Computed values

When InHSe [P-1, #2] is calculated with PET-OMAD-S+D3(BJ) (machine-learned potential) (remark: doubtful: it relaxed to a cell whose proportions differ from the given one's by over 8%), the volume is 21.7 Å³ per atom.

When BaPdAgSb2 [P4/nmm] is calculated with PET-MAD-S 1.6 (machine-learned potential), the shear modulus (Hill average) is 26.49 GPa, the Young's modulus (Hill average) is 69.84 GPa, the elastic constant C11 is 101.8 GPa, the elastic constant C12 is 36.95 GPa, the elastic constant C13 is 52.53 GPa and the elastic constant C33 is 88.97 GPa.

When CoIrNiPtCu6 [Pm, #6] (superlattice period 1 + 1) is calculated with PET-OMat-S (machine-learned potential), the elastic Debye temperature is 354.4 K.

We ran r2SCAN meta-GGA on Ti2AgAu [P2/m] (2 + 2 superlattice) and found that its mean distance from Ag to its 12 nearest neighbours is 2.893 Å and its mean distance from Au to its 12 nearest neighbours is 2.879 Å.

We ran rSCAN on cubic BaNbO3 (remark: doubtful: it includes the strain energy of another functional's geometry) and found that its formation energy is -3.17 eV per atom.

When Ta2Cu3Ni3 [P-6m2, #187] is calculated with MS-B86bl, the density of states within about 0.4 eV of the Fermi level is 0.843 states/eV per atom.

When YLuCr2O8 [I-4m2, #119] (superlattice period 1 + 1) is calculated with mTASK, the magnetic moment is 0.17 μB per atom.

We ran HSE03 on Hf4C2TeSe [R3m, #160] (superlattice period 1 + 1) and found that its volume is 16.6 Å³ per atom.

When AlGaSnBi2 [P4/nmm, #129] (superlattice period 1 + 1) is calculated with MS-PBEl, the density of states within about 0.4 eV of the Fermi level is 0.507 states/eV per atom.

We ran SevenNet-0 (machine-learned potential) on Al2Te3 [I41md] and found that its volume is 36.5 Å³ per atom.

We ran HSE06 hybrid DFT on CaMgGeSiN4 [I-4, #82] (superlattice period 1 + 1) and found that its theoretical band gap is 4.38 eV.

When Sc4Mn4Si3Ge [Pm] is calculated with r2SCAN meta-GGA, the formation energy is -0.67 eV per atom.

We ran DFT-LDA on Ti4GaCuZn6 [P2/m, #10] (superlattice period 1 + 1) (remark: doubtful: it includes the strain energy of another functional's geometry) and found that its formation energy is -0.22 eV per atom.

We ran PET-OMAD-S (machine-learned potential) on Hf2Nb2C2SeS [P3m1, #156] (superlattice period 2 + 2) and found that its formation energy is -1.10 eV per atom.

When ordered Mo0.5W0.5V4 [P4/m, #83] (superlattice period 1 + 1) is calculated with r2SCAN meta-GGA, the volume is 13.8 Å³ per atom.

We ran PET-MAD-S 1.6 (machine-learned potential) on LaPdAlGa [C2/m, #12] (superlattice period 2 + 2) and found that its bulk modulus is 72 GPa.

We ran BEEF-vdW on beta-Ti3Au and found that its theoretical band gap is 0.00 eV. In experiments on it, the band gap is 0 eV (A15, a metal, no gap).

We ran DFT (PBEsol) on AgAuIn2 [Pmc21] (1 + 1 superlattice) and found that its density of states within about 0.4 eV of the Fermi level is 0.317 states/eV per atom and its highest zone-centre vibration of the computed cell is 158.1 cm⁻¹.

We ran rSCAN on NbWIr6 [P-3m1, #164] (superlattice period 2 + 2) and found that its theoretical band gap is 0.00 eV.

When Ta8CuAuGa2 [P422, #89] (superlattice period 1 + 1) is calculated with MACE-MPA-0 (machine-learned potential), the volume is 17.0 Å³ per atom.

We ran PET-OMat-S (machine-learned potential) on Mg2Pt2AlGa [P-6m2] (1 + 1 superlattice) and found that its bulk modulus is 110 GPa.

We ran DFT (PBEsol) on KCuC2 [P4/mmm, #123] and found that its volume is 22.0 Å³ per atom. In the lab, KCuC2 (P42/mmc) shows a volume of 22.92 Å³/atom (diffraction).

We ran LDA+U on AgFeCl3I [P1, #1] and found that its magnetic moment is 0.83 μB per atom.

When ordered Ta0.5Nb0.5Te2 [P3m1, #156] (superlattice period 2 + 2) is calculated with rev-vdW-DF2, the density of states within about 0.4 eV of the Fermi level is 0.755 states/eV per atom.

When In2GaAlSb4 [Cm, #8] is calculated with DFT (PBEsol), the theoretical band gap is 0.00 eV.

We ran PET-OMat-S (machine-learned potential) on LaAuCuSn2 [P4/nmm, #129] and found that its elastic constant C11 is 105.8 GPa, its elastic constant C12 is 50.32 GPa, its elastic constant C13 is 65.86 GPa, its elastic constant C33 is 105.1 GPa, its elastic constant C44 is -10.15 GPa and its highest zone-centre vibration of the computed cell is 213.8 cm⁻¹.

We ran TASK on HfTiGe2O8 [I-4, #82] (superlattice period 1 + 1) (remark: doubtful) and found that its electron effective mass is 7.83 electron masses.

When SrLaNO [R3m, #160] is calculated with r2SCAN meta-GGA, the electron effective mass is 0.61 electron masses.

We ran DFT (PBEsol) on Pd3CuAgSb [Pmmm, #47] (superlattice period 1 + 1) and found that its formation energy is -0.23 eV per atom.

We ran r2SCAN meta-GGA on SrAgAu4 [P-6m2, #187] and found that its volume is 21.3 Å³ per atom.

When Ca2ZnCdP2 [Cm, #8] (superlattice period 1 + 1) is calculated with vdW-DF3-opt1 (remark: doubtful: it includes the strain energy of another functional's geometry), the formation energy is -0.77 eV per atom.

When U2AsPS2 [P4/nmm, #129] (superlattice period 1 + 1) is calculated with DFT (PBEsol), the magnetic moment is 0.69 μB per atom.